Mo3Zn2O8 (P63mc, no. 186); revPBE; lattice parameter along the a axis 5.838 Å; c 10.170 Å; vs experiment: a = 5.759, c = 9.903 Å (diffraction)